PET-MAD-S 1.6 (machine-learned potential) predicts that BAlN2 [P-4m2] has an incompressibility of 270 GPa. r²SCAN predicts that PbSrTi2O6 [P4mm] has a calculated VBM–CBM gap of 2.2 eV. Experimentally, Pb0.5Sr0.5TiO3 (alloy) has an optical gap of 3.55 eV (film). r²SCAN gives tetragonal CsO2 [I4/mmm] a density of electronic states g(E) within roughly 0.2 eV on either side of the Fermi level of 2.251 states/eV per atom and a Fermi-surface average of v_F of 0.830 10⁵ m/s. PBE predicts that epsilon-silver vanadium oxide (+3% [001] uniaxial strain) has a calculated smallest direct gap of 0.968 eV. PBEsol gives ZrGa3 [I4/mmm] a density of electronic states g(E) within roughly 0.2 eV on either side of the Fermi level of 0.279 states/eV per atom, a Fermi-surface average of v_F of 7.303 10⁵ m/s, an isotropically averaged Drude plasma energy of 5.066 eV, an in-plane Drude plasma frequency of 5.214 eV, a Drude plasma energy ħω_p along the c axis of 4.758 eV and an orientationally averaged ρλ figure of merit of 15.33 10⁻¹⁶ Ω m². HSEsol gives TiZn [Pm-3m] (at the lattice parameters of MnZn) a calculated VBM–CBM gap of 0.0 eV. HSE06@PBE gives Pb2SrCl6 [I4/mmm] a calculated VBM–CBM gap of 3.3 eV. PBEsol predicts that BaZrIn3Sn3 [P4mm] (at the lattice parameters of CaZrIn3Sn3) has a density of electronic states g(E) within roughly 0.2 eV on either side of the Fermi level of 0.485 states/eV per atom. r²SCAN predicts that Sr2TiPbO6 [P4/mmm] has a lowest zone-center optical phonon frequency (negative if imaginary) of -243.2 cm⁻¹. PBE+D3(BJ) gives BiSbS3 [Cm] a calculated smallest direct gap of 0.623 eV. MACE-MPA-0 (machine-learned potential) predicts that B1 caesium fluoride (biaxial ε_∥ = +1%, (001) plane) has an atomic volume of 29 Å3/atom. Measurements on unstrained CsF (Fm-3m) find a volume of 27.11 Å³/atom (diffraction). PBE predicts that tetragonal barium dioxide has a harmonic average of the effective mass of holes over crystal directions of 2.898 m₀. r²SCAN+rVV10 predicts that IrCoSi4 [P4/mmm] has a density of electronic states g(E) within roughly 0.2 eV on either side of the Fermi level of 0.286 states/eV per atom. PBEsol gives CsCl-type InRh (at the lattice parameters of ZrRh) an incompressibility of 127 GPa. PET-MAD-S 1.6 (machine-learned potential) gives SnC9Si6 [P3m1] (remark: without LO-TO splitting) a highest optical phonon frequency at Γ of 1239 cm⁻¹. PBE predicts that SiTi [I-4m2] has a density of electronic states g(E) within roughly 0.2 eV on either side of the Fermi level of 0.407 states/eV per atom and a Fermi-surface average of v_F of 3.839 10⁵ m/s. r²SCAN+rVV10 predicts that WMo3Se2Te6 [P3m1] (+1.5% uniaxial strain along [0001]) has a calculated smallest direct gap of 0.975 eV. PBEsol gives Cs2BiSbO4 [C2] a harmonic average of the effective mass of holes over crystal directions of 2.569 m₀. PBE0 gives Sn2OF2 [C2/m] a calculated VBM–CBM gap of 4.0 eV. PBE predicts that hexagonal Na3P [P63/mmc] (remark: without LO-TO splitting) has a highest optical phonon frequency at Γ of 237 cm⁻¹. PBE gives Ga2AlPAs2 [P3m1] (+1.2% [0001] uniaxial strain) a strain energy of 1.310 meV/atom and a uniaxial stress (tension positive) of 1.540 GPa. vdW-DF-C09 predicts that PbZnS2 [P-6m2] (remark: doubtful: the gap is so narrow that the bands may be inverted) has an average electron effective mass of 0.20 m₀. PBEsol gives Fe2CoNi [R-3m] a density of electronic states g(E) within roughly 0.2 eV on either side of the Fermi level of 1.312 states/eV per atom, a Fermi-surface average of v_F of 2.348 10⁵ m/s and a maximum local spin moment of 2.314 μB. vdW-DF gives Zn3Ge3P4Br4 [Imm2] a density of electronic states g(E) within roughly 0.4 eV on either side of the Fermi level of 0.285 states/eV per atom. PBEsol gives CoAg2Cu [Pmm2] (biaxial ε_∥ = -3%, (001) plane) a net spin moment of 0.4 μB per atom. LDA gives Sr2ZrTiO6 [Fm-3m] (remark: without LO-TO splitting) a highest optical phonon frequency at Γ of 869 cm⁻¹. PBEsol gives ordered Ge0.5Si0.5O2 [P2] (-0.5% [001] uniaxial strain) a lowest zone-center optical phonon frequency (negative if imaginary) of 62.24 cm⁻¹, a mean high-frequency relative permittivity of 2.821 and an orientationally averaged refractive index in the long-wavelength limit of 1.679. PBE gives InGa4AlSb6 [P3m1] an enthalpy of formation of -0.1 eV per atom. revTPSS gives γ-Ge3N4 [Fd-3m] (remark: doubtful) a harmonic average of the effective mass of holes over crystal directions of 0.907 m₀. HSE06@PBE predicts that InAl3O6 [R3] has a calculated smallest direct gap of 5.504 eV. WC gives Ti3WIrCu5 [Amm2] a density of electronic states g(E) within roughly 0.2 eV on either side of the Fermi level of 0.714 states/eV per atom. MACE-MPA-0 (machine-learned potential) gives MoHfP2 [P-3m1] an enthalpy of formation of -0.8 eV per atom.